Simulation summary

hexagonal CdP₂ (No. 194); r2SCAN; mean density of states in a window of roughly ±0.2 eV centred on EF 0.146 states/eV per atom
LiYS2 (P4/mmm); vdW-DF-cx; cell volume per atom 20 A^3/atom
In2GaAl2N5 (Cm); r2SCAN; average high-frequency dielectric constant 5.628; n∞ (orientational average) 2.372
rhombohedral Cd₂Be₂S₃Se (No. 160); sX-LDA; theoretical band gap 2.2 eV
tetragonal Na₂CdOTe (No. 123); PBEsol; incompressibility 52 GPa
hexagonal BaZnGa (No. 187); PBEsol; cell volume per atom 27 A^3/atom
WC-type HfS (P-6m2); r2SCAN; mean density of states in a window of roughly ±0.2 eV centred on EF 0.065 states/eV per atom
GaAl3N4 (P-43m); DD-RSH-CAM; theoretical smallest direct gap 5.408 eV [observed: GaAl3N4 (alloy, P63mc): band gap 5.2 eV (film, doped, 295 K, photoluminescence)]
tetragonal K₂Cd₂F₄BrCl (No. 107); r2SCAN+D4; conduction-band effective mass 0.42 m₀
rhombohedral Ga₇NP₆ (No. 160); LDA (remark: doubtful: it includes the strain energy of another functional's geometry); ΔEf -0.3 eV atom⁻¹
tetragonal Hf₄PtPd (No. 123); HSE06 (remark: doubtful: it includes the strain energy of another functional's geometry); ΔEf -0.7 eV atom⁻¹
HfZr5N6 (P4/mmm); HSE06; mean density of states in a window of roughly ±0.4 eV centred on EF 0.274 states/eV per atom
tetragonal ZnNi₄AlP (No. 123); PBEsol; cell volume per atom 12 A^3/atom
Ag2In2SSe3 (C2); PBEsol; incompressibility 53 GPa
Li6PO5I (F-43m); r2SCAN (remark: without LO-TO splitting); ω_max(Γ) 1018 cm-1
tetragonal AuIn₃As₂Te₂ (No. 115), P = 6 GPa; HISS; theoretical smallest direct gap 0.603 eV